YSc2N3 (P-3m1); DFT-r2SCAN; B0 195 GPa
TiZnCSe (R3m); DFT-PBE; B0 54 GPa
ReCrO6 (P4mm); PET-OMat-S (machine-learned potential) (remark: doubtful: it relaxed to a cell whose proportions differ from the given one's by over 8%); B0 44 GPa
Al5P3N2 (R3m); PET-MAD-S 1.6 (machine-learned potential); B0 105 GPa
MoZrN2 (P-3m1); PET-OMAD-S (machine-learned potential); B0 282 GPa
In4Ga2N3As3 (Cm); PET-OMAD-S (machine-learned potential); B0 84 GPa
NiPtPdMn (Pmmm); PET-OMat-S (machine-learned potential); B0 155 GPa
AlGa2NAs2 (I-4m2); PET-MAD-S 1.6 (machine-learned potential); B0 91 GPa
Ni4GeSi3 (Pm); MACE-MPA-0 (machine-learned potential); B0 157 GPa
LiNbO3-type lithium tantalate; DFT-PBEsol; B0 128 GPa; vs expt.: bulk modulus 126.36 GPa (trigonal, 298 K, adiabatic, Hill average of single-crystal elastic constants)
γ-indium monoselenide; optB88-vdW; B0 26 GPa; vs expt.: bulk modulus 24 GPa (γ, single crystal, single-crystal XRD)
L12 FePd3; DFT-PBE; B0 170 GPa; vs expt.: bulk modulus 188 GPa (atomically ordered cubic (Cu3Au type), single crystal, high-pressure single-crystal neutron diffraction)
zinc-blende gallium phosphide (F-43m); DFT-PBEsol; B0 87 GPa; vs expt.: bulk modulus 88 GPa (293 K)
FeCoGa2 (P21); SevenNet-l3i5 (machine-learned potential); B0 116 GPa
Zn2Cd2S3Se (P3m1); DFT-PBEsol; B0 65 GPa
ThSbTe (P4/nmm); DFT-PBEsol; B0 78 GPa